First-principles data

Calculations on ThGe2 [I41/amd] with SevenNet-0 (machine-learned potential) yield an atomic volume of 23 Å³ per atom.
Calculations on tantalum tungsten molybdenum nitride (TaWMoN3) [R3] (+0.75% biaxial strain in the (0001) plane) with PET-MAD-S 1.6 (machine-learned potential) yield an atomic volume of 10 Å³ per atom.
Calculations on the Cu-Au-In compound Cu2AuIn [F-43m] with PBE yield an atomic volume of 16 Å³ per atom.
Calculations on SnCSi6 [P-42m] with MACE-MPA-0 (machine-learned potential) yield an atomic volume of 19 Å³ per atom.
With PBEsol, we obtain for indium gallium antimonide (In5GaSb6) [P-4m2] an atomic volume of 34 Å³ per atom.
With SevenNet-l3i5 (machine-learned potential), we obtain for Ta2Nb3N5 [P-6m2] an atomic volume of 11 Å³ per atom.
Calculations on cobalt copper iridium oxide (CoCuIr4O8) [F-43m] with PBEsol yield an atomic volume of 11 Å³ per atom.
Calculations on SrSb2Fe2O7 [R32] with PBE+U yield an atomic volume of 18 Å³ per atom.
With r2SCAN+D3(BJ), we obtain for potassium lithium selenide (KLiSe) [P4/nmm] (+0.8% uniaxial strain along [100]) an atomic volume of 24 Å³ per atom. When unstrained KLiSe (P4/nmm) is measured, the volume is 24.62 Å³/atom (diffraction).
Calculations on palladium gold tin antimonide (PdAuSn4Sb4) [C222] (+1.2% uniaxial strain along [010]) with PBE yield an atomic volume of 27 Å³ per atom.
Calculations on chromium titanium nitride (CrTiN2) [P4/mmm] with PBEsol yield an atomic volume of 9 Å³ per atom.
Calculations on titanium tungsten carbide (TiWC) [P3m1] with PBEsol yield an atomic volume of 12 Å³ per atom.